Calculated properties

Ti2S3Se, two-dimensional structure, +1% uniaxial strain along a shortest lattice vector
functional: PBE
energy relative to the unstrained cell: 0.727 meV/atom
uniaxial stress, positive in tension: 0.717 N/m

Sn5Si11 (Pm)
functional: LDA
remark: doubtful: it includes the strain energy of another functional's geometry
energy of formation: 0.2 eV per atom

1T-TiSe2 (P-3m1), -3.6% biaxial strain in the (0001) plane, other dimensions held
functional: LDA
remark: without LO-TO splitting
top optical phonon: 340 cm⁻¹

Y2InAlN4 (P2/m)
functional: PBEsol
volume: 12 Å³ per atom

Pt2CuIn (P4/mmm)
functional: PBE
energy of formation: -0.3 eV per atom

full-Heusler TiNi2Sn
functional: r²SCAN
density: 8.431 g/cm³
mean distance to the nearest neighbour: 2.629 Å
lattice constant a: 6.071 Å
mean distance from the Sn site to its 8 nearest neighbours: 2.629 Å
observed: density 8.35 g/cm³ (AlCu2Mn type, powder, X-ray density), a = 6.09 Å

TiPtSe4 (P-3m1), +1% biaxial strain in the (0001) plane
functional: LDA
density of states within about 0.2 eV of the Fermi level: 0.309 states/eV per atom

CrPb2O5 (C2/m), +0.8% uniaxial strain along [100]
functional: HSE06
calculated smallest direct gap: 3.022 eV

NaMg2Ta3O10 (P4/mmm)
functional: PBE
mean electron mass: 0.55 electron masses

HfZrN2 (C2/m), +2% uniaxial strain along [100]
functional: PBE
density of states within about 0.4 eV of the Fermi level: 0.321 states/eV per atom
energy relative to the unstrained cell: 4.653 meV/atom
uniaxial stress, positive in tension: 6.386 GPa

FeCo2NiB2 (Cm), +1% biaxial strain in the (001) plane
functional: PBE
density of states within about 0.2 eV of the Fermi level: 1.023 states/eV per atom
spin polarisation near the Fermi level: -53.32 %
largest spin moment on one atom: 2.103 μB
energy relative to the unstrained cell: 1.323 meV/atom
mean in-plane stress, positive in tension: 3.013 GPa

Co2Cu (I4/mcm)
functional: LDA (VWN)
net moment: 1.1 μB per atom